Computed values

Within PET-MAD-S 1.6 (machine-learned potential), RuAs₄ (P2₁/c) (+2% biaxial strain in the (100) plane) is found to have a volume of 19.4 Å³/atom. Within MACE-MPA-0 (machine-learned potential), rutile SnO2 (P42/mnm) (-0.8% biaxial strain in the (001) plane) is found to have a volume of 12.4 Å³/atom. As measured, unstrained SnO2 (P42/mnm) has a volume of 11.92 Å³/atom (diffraction). Within PBE+D3(BJ), Ga3As2Sb (P3m1) is found to have a volume of 24.8 Å³/atom. Within PBE+D3(BJ), Sn5MgO6 (Pm) is found to have a volume of 17.5 Å³/atom.